Computed values

Compound; Space group; System; expt.; Method; Remark; Result
AlAgCu2; P-3m1; -; -; GGA-PBEsol; doubtful; "density of states within about 0.2 eV of the Fermi level 0.279 states/eV per atom; Drude plasma energy (mean over directions) 7.233 eV; Drude plasma energy (in the basal plane) 7.362 eV; Drude plasma energy (along c) 6.966 eV"
awaruite (FeNi₃); -; -; ordered moment 2.75 μB (for Fe, neutron diffraction); DFT-LDA; -; "density of states within about 0.2 eV of the Fermi level 0.699 states/eV per atom; mean Fermi velocity 3.345 10⁵ m/s; spin polarisation near the Fermi level -59.03 %; largest spin moment on one atom 2.916 μB"
Au; Fm-3m; -0.8% uniaxial strain along [001]; -; r2SCAN+D3(BJ); -; "density of states within about 0.2 eV of the Fermi level 0.268 states/eV per atom; mean Fermi velocity 14.33 10⁵ m/s; energy relative to the unstrained cell 0.175 meV/atom; uniaxial stress, positive in tension -0.331 GPa"
Zr₂InC MAX phase; -; +1.5% isotropic strain within the (0001) plane; -; r²SCAN; -; "density of states within about 0.2 eV of the Fermi level 0.265 states/eV per atom; energy relative to the unstrained cell 7.396 meV/atom; mean in-plane stress, positive in tension 4.237 GPa"
beta-CoAl; -; -; Young's modulus 300 GPa; RPBE; -; "density of states within about 0.2 eV of the Fermi level 0.464 states/eV per atom; mean Fermi velocity 2.992 10⁵ m/s; shear modulus (Hill average) 104.8 GPa; Young's modulus (Hill average) 259.8 GPa; elastic constant C11 258.7 GPa; elastic constant C12 120.7 GPa"
HfZrTiN3; P3m1; +2.4% biaxial strain in the (0001) plane; -; DFT-LDA; -; density of states within about 0.2 eV of the Fermi level 0.366 states/eV per atom
HfNbS4; -; sheet, -2% biaxial strain in its plane; -; GGA-PBE; -; "density of states within about 0.2 eV of the Fermi level 0.352 states/eV per atom; energy relative to the unstrained cell 10.05 meV/atom; mean in-plane stress, positive in tension -2.218 N/m"
osbornite (TiN); -; using the GaN cell parameters; "unstrained TiN (Fm-3m): Young's modulus 340 GPa; unstrained TiN (cubic, Fm-3m): shear modulus 192 GPa, C11 625 GPa, C12 165 GPa"; r²SCAN; -; "density of states within about 0.2 eV of the Fermi level 0.401 states/eV per atom; mean Fermi velocity 7.384 10⁵ m/s; shear modulus (Hill average) 204.9 GPa; Young's modulus (Hill average) 503.6 GPa; elastic constant C11 643.3 GPa; elastic constant C12 142.3 GPa"
ordered MoS₀.₅Se₁.₅; #156; -; -; rev-vdW-DF2; -; density of states within about 0.2 eV of the Fermi level 0.379 states/eV per atom
VMo2Si6; Fmmm; -; -; GGA-PBE; -; density of states within about 0.2 eV of the Fermi level 0.356 states/eV per atom
platinum palladium nickel germanide PtPdNi₂Ge₄; #6; -; -; vdW-DF-cx; -; density of states within about 0.2 eV of the Fermi level 0.348 states/eV per atom
silver indium selenide AgInSe₂; #166; under uniaxial strain of +2.4% in the [11̄00] direction; -; GGA-PBEsol; -; "density of states within about 0.2 eV of the Fermi level 0.354 states/eV per atom; mean Fermi velocity 4.760 10⁵ m/s; energy relative to the unstrained cell 2.471 meV/atom; uniaxial stress, positive in tension 1.623 GPa"